Computed values

| compound | space group | theory | bulk modulus [GPa] | measured |
|---|---|---|---|---|
| CuAlTeS | I212121 | r²SCAN+rVV10 | 70 | - |
| Ti2FeRu3Rh2B2 | P2/m | r2SCAN | 252 | - |
| ZnMnO3 | R-3 | r²SCAN+U | 192 | - |
| SrCaMgP2 | Cmc2_1 | r2SCAN | 49 | - |
| gadolinium aluminate perovskite | Pnma | r2SCAN | 203 | bulk modulus 191 GPa (orthorhombic perovskite, single crystal, single-crystal XRD) |
| Sc6GeS4 | Cmcm | r2SCAN | 97 | - |
| VMn2B4 | Immm | r2SCAN | 257 | - |
| HgCdSeS | R3m | r²SCAN+rVV10 | 57 | - |
| Sr2NiRh2 | Cmce | PBEsol | 76 | - |
| Fe4Ni | I4/m | r2SCAN | 185 | Fe0.8Ni0.2 (alloy, ε (hcp), P63/mmc): bulk modulus 171.8 GPa (high-pressure phase, extrapolated to zero pressure, diamond-anvil XRD) |
| BaYAgTe3 | Cmcm | r²SCAN+rVV10 | 41 | - |
| Li2Sc(HPO4)(PO4) | P2_1 | r2SCAN | 92 | - |
| Ti2AsTe2 | R-3m | r2SCAN | 32 | - |
| LiLa2SbO6 | P2_1/c | r2SCAN | 98 | - |
| ZnAs | Pbca | r2SCAN | 73 | - |
| Mg2PdAg | P4/mmm | r2SCAN | 83 | - |
| Hf2MoIr | Fm-3m | r2SCAN | 201 | - |
| CdZnMnTe3 | Imm2 | r²SCAN+rVV10 | 45 | - |
| Sc3MgCo2 | R-3m | r2SCAN | 74 | - |
| BaSiTeO6 | P312 | r²SCAN+rVV10 | 120 | - |
| thorium titanate | P-31m | r2SCAN | 188 | - |
| Sr5Si2Bi | I4/mcm | r2SCAN | 34 | - |
| ZnBeO2 | Pmc2_1 | r2SCAN | 179 | - |
| MnFe5 | P4/mmm | r2SCAN | 142 | - |
| tetracalcium aluminoferrite | Ima2 | r2SCAN | 142 | - |
| B10F12 | I4_1/a | r²SCAN+rVV10 | 17 | - |
| MgAu2SnS4 | P2 | r2SCAN | 31 | - |
| Cr3B4 | Immm | PBEsol | 319 | - |
| CsCrV2O7 | P2/c | r2SCAN | 69 | - |
| MnFe6Ge6 | P6/mmm | r2SCAN | 125 | - |
| Ca2SBr2 | P-3m1 | r2SCAN | 16 | - |
| ZnGaPS | Pmm2 | r2SCAN | 79 | - |